[HSE06] orthorhombic Co6Sn5Al (space group Cmmm, orthorhombic), +3.6% biaxial strain in the (010) plane, other dimensions held: density of states within about 0.4 eV of the Fermi level = 0.296 states/eV per atom, spin polarisation near the Fermi level = -5.25 %, largest spin moment on one atom = 1.305 μB
[PBEsol] orthorhombic ordered Hf0.25Zr0.25Ti1.5Ge (space group Amm2, orthorhombic): density of states within about 0.4 eV of the Fermi level = 0.914 states/eV per atom
[LDA] Pd2AuMg (space group P42/mmc), +1.5% uniaxial strain along [110]: density of states within about 0.4 eV of the Fermi level = 0.312 states/eV per atom
[LDA+SOC] hexagonal Ba5Zn6 (space group P-6m2, hexagonal): density of states within about 0.4 eV of the Fermi level = 0.855 states/eV per atom
[LDA] MnP (space group Pnma): density of states within about 0.4 eV of the Fermi level = 0.879 states/eV per atom, spin polarisation near the Fermi level = -6.79 %, largest spin moment on one atom = 1.024 μB [lab value: ordered moment 1.29 μB (for Mn, roughly, in the ferromagnetic phase)]
[r2SCAN] ZrTiIr4Cu2 (space group P4/mmm), +1% biaxial strain in the (100) plane: density of states within about 0.4 eV of the Fermi level = 0.714 states/eV per atom, energy relative to the unstrained cell = 2.761 meV/atom, mean in-plane stress, positive in tension = 3.227 GPa
[v2-sregTM] tetragonal MnPd5As (space group P4/mmm, tetragonal), -3% biaxial strain in the (001) plane (remark: not the ground state): density of states within about 0.4 eV of the Fermi level = 0.406 states/eV per atom, largest spin moment on one atom = 4.017 μB
[rMS-RPBEl] orthorhombic IrMoO5 (space group Pmma, orthorhombic): density of states within about 0.4 eV of the Fermi level = 0.354 states/eV per atom